Compound & Symmetry & Case & Functional & Remark & Result & measured \\
\hline
Pb$_{6}$TeSe$_{3}$Br$_{4}$ & P1 & - & LDA & - & CBM effective mass 0.26 mₑ & - \\
Ca$_{2}$YPt$_{9}$ & C2/m & Hf replacing Ca, 1 out of 6 & PET-OMat-S (machine-learned potential) & - & substitutional energy 0.5 eV & - \\
Hf2CSi & P63/mmc & (11-20) surface, 6.5 Å film & HSE06 & - & WF 3.3 eV & - \\
CsNbCl$_{6}$ & R$\bar{3}$m & Ti replacing Nb, 1 out of 4 & r²SCAN & - & substitutional energy 0.9 eV & - \\
Ta$_{2}$Mo$_{2}$Se$_{5}$Te$_{3}$ & P3m1 & neutral Ta interstitial, relative to the pure elements, supercell of 36 atoms & MACE-MPA-0 (machine-learned potential) & doubtful: it includes the strain energy of another functional's geometry & formation energy E$_{f}$ 2.1 eV & - \\
ScZrRuIn(110) surface & P4mm & thickness t = 11.4 Å & r²SCAN & - & average nearest-neighbor distance 2.808 angstrom; slab thickness d between the centres of the outermost atoms 9.480 angstrom; shortest interatomic contact 2.624 angstrom & - \\
La$_{2}$Cu$_{3}$PtGe$_{4}$ & P$\bar{4}$m2 & neutral Ge vacancy (site 1 of 3), relative to the pure elements, supercell of 30 atoms & PET-MAD-S 1.6 (machine-learned potential) & - & formation energy E$_{f}$ 1.0 eV & - \\
AuCu4 & Immm & - & BEEF-vdW & - & density of electronic states g(E) within roughly 0.2 eV on either side of the Fermi level 0.288 states/eV per atom & - \\
Sc$_{5}$C & R$\bar{3}$m & - & MACE-MPA-0 (machine-learned potential) & - & compression modulus 58 GPa & - \\
Co$_{2}$PtNi$_{3}$ & Amm2 & neutral Pt vacancy, relative to the pure elements, supercell of 36 atoms & PET-OMat-S (machine-learned potential) & - & formation energy E$_{f}$ 1.7 eV & - \\
Ti$_{3}$FeAl$_{3}$Si$_{2}$ & P$\bar{6}$2m & - & r²SCAN & - & a-axis lattice constant 6.391 angstrom; c 3.725 angstrom & - \\
ZrTiNi2Ge2 & R3m & (11-20) surface, 4.0 Å film & r²SCAN & - & average nearest-neighbor distance 2.323 angstrom; slab thickness d between the centres of the outermost atoms 2.072 angstrom; shortest interatomic contact 2.204 angstrom & - \\
YNiIn & P31m & Sc replacing Y, 1 out of 9 & GGA-PBEsol & - & substitutional energy 0.2 eV & - \\
Cu$_{4}$TlIn$_{3}$Te$_{8}$ & C2 & - & SevenNet-l3i5 (machine-learned potential) & - & arithmetic mean of the Voigt and Reuss shear moduli 15.77 GPa; isotropic Young's modulus in the Voigt–Reuss–Hill (VRH) scheme 42.17 GPa; highest Gamma-point phonon wavenumber of the calculated cell 166.8 1/cm; enthalpy of mixing ΔH$_{mix}$ from the I$\bar{4}$2d end members CuInTe$_{2}$ and CuTlTe$_{2}$ -2.468 meV atom⁻¹; Voigt-Reuss-Hill Poisson ratio ν$_{VRH}$ 0.337; longitudinal sound velocity v$_{l}$ (polycrystalline) 3.269 km/s & - \\
Ti4AuAg & P4/mmm & - & GGA-PBEsol & - & density of electronic states g(E) within roughly 0.4 eV on either side of the Fermi level 0.778 states/eV per atom & - \\
Co$_{2}$AuSn$_{4}$(0001) surface & R$\bar{3}$m & thickness t = 9.0 Å & HSE06 & - & calculated E$_{gap}$ 0.0 eV & - \\
ScOCl & Pmmn & sheet, 3 layers & HSE06+D3 & - & CBM effective mass 1.20 mₑ & - \\
FePt$_{4}$PdP & P4/mmm & neutral antisite Pt on the Pd sublattice, relative to the pure elements, supercell of 28 atoms & r²SCAN & not the ground state & formation energy E$_{f}$ 0.0 eV & - \\
RuPt$_{5}$Pd$_{4}$ & P4/mmm & - & GGA-PBEsol & - & compression modulus 258 GPa & - \\
CsAg$_{3}$F$_{6}$ & P1 & Cd replacing Ag (site 1 of 3), 1 out of 9 & SOGGA & doubtful: it includes the strain energy of another functional's geometry & substitutional energy -2.6 eV & - \\
RbSbS2 & P-1 & - & r²SCAN & - & a-axis lattice constant 6.595 angstrom; b-axis length 6.609 angstrom; c 12.08 angstrom & a = 6.473, b = 6.473 Å (experimental cell quoted from the ICSD, on the paper's own axes) \\
YBr$_{3}$ & - & neutral Y vacancy in a sheet, supercell of 32 atoms, under bromine-rich conditions & LDA & doubtful: it includes the strain energy of another functional's geometry & formation energy E$_{f}$ 1.4 eV & - \\
AgP$_{2}$F$_{12}$ & P$\bar{1}$ & atomically thin sheet, 1L & vdW-DF-cx & doubtful: the average over energy may be far from the value at the Fermi level itself, and can even change the other way & density of electronic states g(E) within roughly 0.2 eV on either side of the Fermi level 0.379 states/eV per atom & - \\
Gd2Sn2O7 & Fd-3m & Hf substituting for Gd, 1 in 8 & GGA-PBEsol & doubtful & total spin magnetic moment of the cell 48.42 μB; max. atomic spin moment m$_{s}$ 6.818 μB & - \\